Computed values

- SrIBr (strontium bromide iodide) in #62: vdW-DF3-opt2 magnetic moment per atom 0.0 μB/atom
- Hf2Pd2Sn in #127: r²SCAN center of gravity of the occupied Pd d-projected DOS -4.26 eV
- Cs2RbSbBr6 in #225: HSEsol calculated min. direct gap 3.51 eV, bandgap calculated with spin–orbit coupling (SOC) 3.38 eV, density 3.75 g cm⁻³, ΔE vs. competing phases 52 meV/atom
- BaMn3O4 in #121: r2SCAN+U noncollinear stabilization energy relative to the most stable collinear configuration 4.5 meV per magnetic atom, frozen-geometry noncollinear (NCL) energy gain 4.2 meV per magnetic atom, stabilisation energy of non-coplanar magnetic order with respect to the lowest-energy planar or collinear order 0.0 meV per magnetic atom, energy gain of the lowest magnetic state found (collinear or noncollinear) over the trial's own order 4.5 meV per magnetic atom, ∠(Si, Sj) for the closest spins that are neither parallel nor antiparallel 131 deg, resultant moment per magnetic site with spin orientations relaxed 0.53 Bohr magnetons
- RbTi2HTe2 in #123: r2SCAN+rVV10 enthalpy of formation -0.9 eV atom⁻¹
- YNi3Pt2 in #191: r²SCAN average volume per atom 15 Å3/atom
- CdFe2S4 in #121: r²SCAN enthalpy of formation -0.6 eV atom⁻¹
- AgAuF4 (silver tetrafluoroaurate) in #140, start: HSE06: G0W0@HSE06 smallest direct quasiparticle gap from G0W0 on top of HSE06 4.00 eV, Eg^dir − Eg (HSE06+G0W0) 0.09 eV
- YNi4Pb in #216: r²SCAN enthalpy of formation -0.2 eV atom⁻¹
- CuInF6 in #34, element: Li: r²SCAN V_avg for Li intercalation 5.39 V, Li insertion capacity 90 mAh/g
- Na3VTe4 in P-43m: PBE average volume per atom 55 Å3/atom
- IrBe2 in I4/mmm: PBE calculated band gap 0.0 eV
- PtSeS in #156: r2SCAN+rVV10 enthalpy of formation -0.4 eV atom⁻¹
- EuMg2Sb2 in #164: r²SCAN shear modulus G 30 GPa, E 73 GPa
- CrAsO4 (chromium(III) arsenate) in #63, double counting: following, kelvin: 600: PBEsol+DMFT at 600 K spectral weight on magnetic ions normalised to the total at the poorer edge of the DMFT energy gap, assigned 0 if there is no gap or a broad band sets it 78 %, DMFT average long-lived local moment per Cr atom 2.9 Bohr magnetons
- FeMoF6 in Imma: r2SCAN+U (remark: the magnetic order is undecided) maximum local magnetic moment 4.09 Bohr magnetons, saturation magnetization 0.15 T, min(E_non-FM) − EFM -56 meV per magnetic atom
- Na2Ca2(CO3)3 in #38: HSE06 calculated min. direct gap 6.66 eV [measured: optical gap 6.05 eV (powder, UV cutoff edge in diffuse reflectance)]
- Li2BeSnS4 in #82: r²SCAN average volume per atom 20 Å3/atom
- BaAgAs in #194: PBE enthalpy of formation -0.8 eV atom⁻¹
- SmTlPb2 in #139: PBEsol energy to promote an f electron to empty band states (Hubbard-I limit) 5.9 eV
- YFeCo in #74: PBEsol average volume per atom 15 Å3/atom
- EuPtGa in #62: PBE density 10.93 g cm⁻³, ΔE vs. competing phases -43 meV/atom, atomization energy per atom 4.31 eV atom⁻¹, DOS(EF) 1.09 per eV per atom
- delafossite PdCrO2: r²SCAN K0 190 GPa
- KBa2OsO6 in #14: r²SCAN enthalpy of formation -2.1 eV atom⁻¹